DFT results

| Crystal | Symmetry | System | expt. | Theory | Remark | Result |
|---|---|---|---|---|---|---|
| Li/Nb co-doped rocksalt GaN with 4.17% Li and 4.17% Nb on the cation sites | - | stress-free, one quasi-random Ga44Li2Nb2N48 cell | - | r2SCAN | not checked against measurements | cell parameter a 4.236 angstrom |
| Ba- and Mo-codoped o-ZrO₂ (Pca2₁), Ba at 3.12% and Mo at 3.12% of the cation sublattice | - | stress-free, one quasi-random Zr30BaMoO64 cell | - | LDA | not checked against measurements | cell parameter a 5.231 angstrom; lattice parameter b 5.040 angstrom; lattice constant c 5.056 angstrom |
| N-substituted o-Hf₀.₅Zr₀.₅O₂ (Pca2₁, polar) with N on 3.12% of anion sites and compensating vacancies on 1.56% of O sites | - | (111) film at 0% biaxial strain, one quasi-random Hf16Zr16O61N2 cell | - | r2SCAN | not checked against measurements | cell parameter a 5.270 angstrom; lattice parameter b 5.054 angstrom; lattice constant c 5.095 angstrom |
| zincblende GaN with 2.08% of the anion sites occupied by P | - | stress-free, Ga48PN47 cell | - | PBEsol | not checked against measurements | cell parameter a 4.517 angstrom |
| Y- and W-codoped o-HfO₂ (Pca2₁), Y at 12.5% and W at 6.25% of the cation sublattice | - | stress-free, one quasi-random Hf26Y4W2O64 cell | - | PBEsol | not checked against measurements | cell parameter a 5.265 angstrom; lattice parameter b 5.050 angstrom; lattice constant c 5.073 angstrom |
| Al-doped rutile TiO₂ with 2 Al replacing Ti and 1 O vacancy per 8 formula units | - | lowest arrangement found, (101) film strained 50% of the way to the lattice of MoO2, space group P1, the ideal rutile cell's axes | - | PBEsol | not checked against measurements; the film keeps a shear from its dopants' order | lattice parameter along the a axis 4.577 angstrom; b 4.698 angstrom; lattice parameter c 2.927 angstrom |
| Hf₀.₅Zr₀.₅O₂ (polar orthorhombic, Pca2_1) co-doped with La on 12.5% and Ti on 6.25% of cation sites, with charge-compensating vacancies on 3.12% of the O sublattice | - | stress-free, one quasi-random Hf13Zr13La4Ti2O62 cell | - | HSE06 | not checked against measurements | cell parameter a 5.291 angstrom; lattice parameter b 5.131 angstrom; lattice constant c 5.154 angstrom |
| P-doped layered hexagonal GaN, held flat, with P on 4.17% of anion sites | - | stress-free, Ga48P2N46 cell | - | LDA | not checked against measurements | cell parameter a 3.298 angstrom; lattice constant c 4.779 angstrom |
| Ruddlesden-Popper phase Sr₅Ti₄O₁₃ with 1 Sn substituted for Ti in a cell of 2 formula units | - | stress-free, space group C2, the ideal Ruddlesden-Popper cell's axes a ≤ b | - | r2SCAN+rVV10 | not checked against measurements | lattice parameter along the a axis 3.903 angstrom; b 3.903 angstrom; lattice parameter c 36.127 angstrom; V per formula unit 275.17 Å^3; average inter-octahedral bond angle at the shared anions 174.4 ° |
| Ca/Sn co-doped zinc-blende GaN (12.5% Ca and 12.5% Sn, as fractions of cation sites) | - | stress-free, one quasi-random Ga36Ca6Sn6N48 cell | - | LDA | not checked against measurements | cell parameter a 4.597 angstrom |
| layered hexagonal (held flat) GaN with In on 8.33% of the cation sites | - | clamped to the wurtzite phase's (0001) plane at -3% biaxial strain, one quasi-random Ga44In4N48 cell | - | r2SCAN | not checked against measurements | cell parameter a 3.118 angstrom; lattice constant c 6.019 angstrom |
| (Mg, Ti) co-doped layered hexagonal GaN with 8.33% Mg and 8.33% Ti on the cation sites, layers held flat | - | clamped to the wurtzite phase's (0001) plane at +2% biaxial strain, one quasi-random Ga40Mg4Ti4N48 cell | - | LDA | not checked against measurements | cell parameter a 3.243 angstrom; lattice constant c 4.713 angstrom |
| nickel germanide | Pnma | MnP-type structure, axes b < a < c | a = 5.381, b = 3.428, c = 5.811 Å (on the paper's own axes) | r2SCAN | - | unit-cell edge length a 5.311 angstrom; b 3.453 angstrom; lattice parameter c 5.795 angstrom |
| zinc blende AlN doped with 25% Dy on the cation sites | - | stress-free, one quasi-random Al36Dy12N48 cell | - | LDA | not checked against measurements | cell parameter a 4.547 angstrom |
| Mg- and Ta-codoped o-Hf₀.₅Zr₀.₅O₂ (Pca2₁), Mg at 6.25% and Ta at 12.5% of the cation sublattice | - | stress-free, one quasi-random Hf13Zr13Ta4Mg2O64 cell | - | r2SCAN | not checked against measurements | cell parameter a 5.256 angstrom; lattice parameter b 5.020 angstrom; lattice constant c 5.059 angstrom |
| Y-doped layered hexagonal Al₀.₆₇Sc₀.₃₃N (16.7% of cation sites, layers held flat) | - | clamped to the wurtzite phase's (0001) plane at -1% biaxial strain, one quasi-random Al24Sc16Y8N48 cell | - | PBEsol | not checked against measurements | cell parameter a 3.379 angstrom; lattice constant c 4.612 angstrom |